Within BEEF-vdW, rock-salt BaS (space group #225) is found to have an a of 6.462 Å. Experiment gives it a = 6.384 Å.

benitoite-type BaTiSi3O9 was studied in RPBE, where its a equals 6.783 Å and its c-axis length equals 9.952 Å. As measured, BaTiSi3O9 (P-6c2) has a = 6.61, c = 9.72 Å (benitoite).

Heusler Ni2MnIn was studied in r2SCAN+D3, where its a equals 5.996 Å. In the lab, Ni2MnIn (Fm-3m) shows a = 6.071 Å (X-ray diffraction).

Within SCAN, half-Heusler ErPdBi is found to have a bulk modulus B of 96 GPa.

Within G₀W₀@r2SCAN, alpha-InCl (space group #198) (lattice parameters and atomic positions from r2SCAN+rVV10) is found to have a calculated band gap of 3.2 eV.

Within PET-OMAD, Reuss's bound at 300 K, on a structure that the potential relaxed and DFT didn't, skutterudite IrAs3 is found to have a bulk modulus B of 126 GPa. Experiment gives it a bulk modulus of 150 GPa (skutterudite).

Cs2W3O9(TeO3) (space group #173) was studied in B3LYP, where its a equals 7.392 Å and its c-axis length equals 13.063 Å. In the lab, it shows a = 7.328, c = 12.408 Å (296 K, diffraction).

NaMnF3 (space group #62) was studied in r2SCAN+D3, where its stiffness matrix element C33 equals 96.7 GPa, its stiffness matrix element C44 equals 21.4 GPa and its stiffness matrix element C66 equals 28.3 GPa.